DFT results

| Formula | Symmetry | Method | Remark | Net magnetic moment [μB/atom] | experiment |
|---|---|---|---|---|---|
| trigonal Sc4Al2O9 | P-3c1 | r²SCAN | - | 0.0 | - |
| tetragonal Ca2Al6O11 | P4_2/mnm | r²SCAN | - | 0.0 | - |
| cubic K2Pb2O3 | I2_13 | vdW-DF-cx | - | 0.0 | - |
| Nb7VO20 | Immm | PBEsol | - | 0.0 | - |
| triclinic Ta14S29 | P1 | r²SCAN+rVV10 | the magnetic order is undecided | 0.0 | - |
| beta-MgMoO4 | C2/m | r²SCANh | - | 0.0 | - |
| Fe9O10 | P-1 | r²SCAN+U | - | 0.3 | - |
| monoclinic WMo2GaSi5 | C2 | r²SCAN | - | 0.0 | - |
| Tl23Cu8MoBr48 | P-1 | r²SCAN+U+rVV10 | the magnetic order is undecided | 0.0 | - |
| orthorhombic Co2NiGe6 | Immm | r²SCAN | - | 0.0 | - |
| orthorhombic Sr2ZnO3 | Imm2 | r²SCAN | - | 0.0 | - |
| Zn5Te4S | Imm2 | HSEsol | - | 0.0 | - |
| cubic Zn27Se26 | F-43m | r²SCAN | - | 0.0 | - |
| hexagonal Zr3Nb2Ga3B | P6_3/mcm | r²SCAN | - | 0.0 | - |
| orthorhombic Fe2Ga | Pnma | r²SCAN | - | 1.7 | - |
| tetragonal CeBiHf6Si8O32 | I-42m | r²SCAN | the magnetic order is undecided | 0.0 | - |
| hexagonal Ti2MoTe2S4 | P6_3/mmc | r²SCAN+rVV10 | - | 0.0 | - |
| monoclinic Sc31GaSe32S16 | C2/m | r²SCANh | - | 0.0 | - |
| Na2BaLa2Ti4O13 | I4/mmm | r²SCAN | - | 0.0 | - |
| tetragonal IrBH | P4/nmm | r²SCAN | - | 0.0 | - |
| tetragonal Cd4ZnBe3S8 | P-4 | r²SCAN+rVV10 | - | 0.0 | - |
| kagome Fe3Sn2 | R-3m | r²SCAN | - | 1.5 | net moment = 1.26 μB/atom (roughly, at 5 K, by magnetometry, on a single crystal) |
| orthorhombic BiI3 | Cmcm | r²SCAN+rVV10 | - | 0.0 | - |
| monoclinic NaNi2CoO6 | Cm | r²SCAN+U+rVV10 | - | 0.0 | - |
| Sr3Fe2TiO9 | P4/mmm | r²SCAN+U | - | 0.5 | - |
| hexagonal Sc6Ta3C6S2Br | P6_3/mmc | r²SCAN | - | 0.0 | - |
| cubic Ag4(SO4)Te | P2_13 | HSE06 | - | 0.0 | - |
| MnGa14SiAs16 | Cm | r²SCAN | - | 0.0 | - |
| monoclinic Al2Te3 | Cc | r²SCAN+rVV10 | - | 0.0 | - |
| orthorhombic ordered RbCuTe0.5S0.5 | Pmmn | r²SCAN | - | 0.0 | - |
| tetragonal TlTi8Sn7F48 | P4/mmm | r²SCAN | - | 0.0 | - |
| chalcopyrite CuInTe2 | - | r²SCAN+rVV10 | - | 0.0 | - |